First-principles data

Within r²SCAN, monoclinic TaNb$_3$P$_4$ [Cc] (Cc order with 38% unlike pairs) is found to have a computed band gap of 0.00 eV.
orthorhombic Nb$_4$C$_3$N [Fmm2] was studied in rev-vdW-DF2, where its density of states within about 0.4 eV of the Fermi level equals 0.658 states/eV per atom.
1T-HfTe2 [P-3m1] was studied in rev-vdW-DF2, where its density of states within about 0.2 eV of the Fermi level equals 0.293 states/eV per atom, its mean Fermi velocity equals 4.575 10⁵ m/s, its shear modulus (Hill average) equals 22.08 GPa, its Young's modulus (Hill average) equals 52.75 GPa, its elastic constant C11 equals 77.02 GPa and its elastic constant C12 equals 14.45 GPa.
Within PBE, trigonal Ru$_2$PtAg [P3m1] is found to have a density of states within about 0.4 eV of the Fermi level of 0.708 states/eV per atom.
Within r²SCAN, NaFeGaF6 [P321] is found to have a largest spin moment on one atom of 3.720 μB.
Within PBEsol, tetragonal Ta$_2$PbSiGe$_4$ [P$\bar{4}$2m] is found to have a computed band gap of 0.00 eV.
Within revTPSS, tetragonal Mn$_2$Co$_3$Pd$_3$ [P$\bar{4}$m2] is found to have a density of states within about 0.2 eV of the Fermi level of 0.907 states/eV per atom, a spin polarisation near the Fermi level of -51.97 % and a largest spin moment on one atom of 3.844 μB.
tetragonal Rb$_3$Ca$_2$Cl$_7$ [I4/mmm] was studied in r2SCAN+rVV10, where its electron effective mass equals 0.45 m_e.
Within PBE+D3(BJ), a sheet of Sn3MgO4 (+1.5% biaxial strain in its plane) is found to have an energy relative to the unstrained cell of 3.746 meV/atom and a mean in-plane stress, positive in tension of 1.156 N/m.
Within PBEsol+D3(BJ), CsLiAu2Cl6 [I-4m2] (at 4.5 GPa) is found to have a volume of 23.6 Å³/atom.
hexagonal Cu$_2$CoSe$_3$ [P$\bar{6}$m2] was studied in HSE06, where its largest spin moment on one atom equals 2.411 μB.
Within PBE, TaNb2AsP2 [Cm] (-1% uniaxial strain along [100]) is found to have a lattice constant a of 11.91 Å, a lattice constant b of 3.388 Å, a lattice constant c of 10.18 Å, a density of 8.483 g/cm³, a mean distance to the nearest neighbour of 2.548 Å and a shortest distance from Ta to its first shell of neighbours of 2.545 Å.
monoclinic InScN$_2$ [C2/m] was studied in PBE (remark: doubtful), where its hole mass (harmonic mean over directions) equals 0.375 m_e.
Within LDA (VWN), tetragonal yttrium tantalate (YTaO$_4$) [P$\bar{4}$m2] (remark: doubtful) is found to have an electron effective mass of 0.67 m_e.
hexagonal EuNiPdAl$_9$ [P$\bar{6}$m2] was studied in SevenNet-l3i5 (machine-learned potential), where its bulk modulus equals 84 GPa.
Within RPBE, rhombohedral Pb$_2$SSe [R$\bar{3}$m] (+3% shear strain between [1-100] and [0001]) (remark: without LO-TO splitting) is found to have a highest zone-center phonon of 186 cm-1.
monoclinic Co$_2$Ni$_2$VSi$_3$ [Pm] was studied in SevenNet-l3i5 (machine-learned potential), where its formation energy equals -0.44 eV/atom.
A 2D sheet of molybdenum ditelluride (MoTe$_2$) was studied in PBEsol (remark: without LO-TO splitting), where its highest zone-center phonon equals 295 cm-1.
Within EAM (force field), trigonal CuNiAl$_3$ [P3m1] is found to have a bulk modulus of 88 GPa.
sphalerite (zinc sulphide) (+1.6% uniaxial strain along [111]) was studied in PBEsol, where its energy relative to the unstrained cell equals 1.708 meV/atom and its uniaxial stress, positive in tension equals 1.938 GPa.
Within PET-OMAD-S (machine-learned potential), orthorhombic MgCd$_2$SSe$_2$ [Imm2] (-2.4% biaxial strain in the (001) plane) is found to have a volume of 25.8 Å³/atom.
In the lab, unstrained ScNi5 (P6/mmm) shows a = 4.69, c = 3.887 Å (diffraction). hexagonal ScNi$_5$ [P6/mmm] (-1.6% uniaxial strain along [0001]) was studied in PBE, where its lattice constant a equals 4.766 Å, its lattice constant c equals 3.901 Å, its density equals 7.325 g/cm³, its mean distance to the nearest neighbour equals 2.446 Å, its shortest distance from Sc to its first shell of neighbours equals 2.751 Å and its longest distance from Sc to its first shell of neighbours equals 3.079 Å.
tetragonal Sr$_2$HfSnO$_6$ [P4/mmm] was studied in PBE, where its formation energy equals -2.75 eV/atom.
Within PBE, MnSeTe [P21/c] (remark: doubtful: it includes the strain energy of another functional's geometry) is found to have a formation energy of -0.17 eV/atom.
Within PBEsol, MnMo3P4 [P-6m2] (at 7.5 GPa) is found to have a volume of 13.1 Å³/atom.
Within r²SCAN, orthorhombic Cs$_2$Au$_2$Br$_5$F [Fmm2] is found to have a computed band gap of 1.09 eV.
rhombohedral Cd$_2$AsI [R3m] was studied in PET-OMat-S (machine-learned potential), where its elastic constant C44 equals 3.01 GPa and its Poisson's ratio (Hill average) equals 0.313.
L10 PtZn [P4/mmm] was studied in PBE, where its formation energy equals -0.55 eV/atom.
monoclinic AlGaNP [Pm] was studied in PBE+D3(BJ), where its computed band gap equals 0.00 eV.
rhombohedral CdPbTe$_2$ [R3m] was studied in PET-OMat-S (machine-learned potential) (remark: without LO-TO splitting), where its highest zone-center phonon equals 127 cm-1.
trigonal Ag$_3$In [P$\bar{3}$m1] (+2.4% biaxial strain in the (0001) plane) was studied in WC (remark: doubtful), where its mean Fermi velocity equals 10.96 10⁵ m/s.
Within PBEsol, tetragonal Mg$_2$HgZnSe$_4$ [P4mm] is found to have a density of 6.146 g/cm³, a mean distance to the nearest neighbour of 2.626 Å, a lattice constant a of 3.783 Å, a lattice constant c of 11.90 Å and a mean distance from the Se site to its first shell of neighbours of 2.682 Å.